Calculated properties

Sr2CrTiO6 [Fm-3m] by r²SCAN+U -> V/N 12 Å3/atom
Ge1 O4 Sr3 [Pa-3] by r2SCAN -> V/N 16 Å3/atom
Ag1 Pb1 Sb1 Sn1 Te4 [Pmmm] by r2SCAN -> V/N 31 Å3/atom
Pt1 Rh2 Se5 [R-3m] by r²SCAN+rVV10 -> V/N 20 Å3/atom
Ir2Si3 [Pnma] by r2SCAN -> V/N 14 Å3/atom
CrRu2Ir [Cmcm] by r2SCAN -> V/N 14 Å3/atom
Ca1 La3 Mg5 [P63/mmc] by r2SCAN -> V/N 31 Å3/atom
P1 V1 [I41md] by r²SCAN+rVV10 -> V/N 13 Å3/atom [lab value: P1 V1 (P63/mmc): volume 13.62 Å³/atom (diffraction)]
C2 Fe1 Th1 [Cc] by r2SCAN -> V/N 13 Å3/atom
CuBi [P21/c] by optB86b-vdW -> V/N 23 Å3/atom
Cu3VO5 [P4/nmm] by r²SCAN+U -> V/N 13 Å3/atom
Co1 Mg1 P4 W2 [P21/m] by r²SCAN+rVV10 -> V/N 15 Å3/atom
B2 Be2 O5 [Ima2] by r2SCAN -> V/N 8 Å3/atom
Ag1 Nb1 O4 Pd1 [Cc] by r2SCAN -> V/N 12 Å3/atom
Fe1 O4 Ru1 [P21212] by r2SCAN -> V/N 10 Å3/atom
B1 W4 [Cmcm] by r2SCAN -> V/N 14 Å3/atom
C12 F6 Ni1 Ti1 [P-3] by r²SCAN+rVV10 -> V/N 10 Å3/atom
N5 Nb1 Ta2 [Cmcm] by r2SCAN -> V/N 13 Å3/atom
NiGa2Sb3 [Imm2] by r²SCAN+rVV10 -> V/N 26 Å3/atom
Hf2NbFe [R-3m] by r2SCAN -> V/N 18 Å3/atom
Ba1 Mo2 O14 P4 [C2/c] by r²SCAN+U -> V/N 13 Å3/atom [lab value: volume 13.07 Å³/atom (diffraction)]
Ni1 O3 Pd2 [P1] by r²SCAN+U -> V/N 12 Å3/atom
Ba1 K1 Mo1 Nb1 O6 [P-43m] by r2SCAN -> V/N 13 Å3/atom
La1 S6 Sb1 Ti1 [P21/m] by r²SCAN+rVV10 -> V/N 23 Å3/atom
Ca1 O4 Sm2 [Pbam] by r²SCANh -> V/N 15 Å3/atom
FeSi3 [Cmmm] by r2SCAN -> V/N 13 Å3/atom
C3 N1 Y8 [R-3m] by r²SCAN+rVV10 -> V/N 22 Å3/atom
As4 Ba3 Mo2 [Cmcm] by r2SCAN -> V/N 29 Å3/atom
CrFePtCu [P-1] by r2SCAN -> V/N 13 Å3/atom
O2 Zr1 [C2/m] by r2SCAN -> V/N 16 Å3/atom [lab value: O2 Zr1 (P21/c): volume 11.74 Å³/atom (diffraction)]
La3Ru7 [P321] by r2SCAN -> V/N 20 Å3/atom
O6 Ti1 Zr2 [P21/c] by r2SCAN -> V/N 11 Å3/atom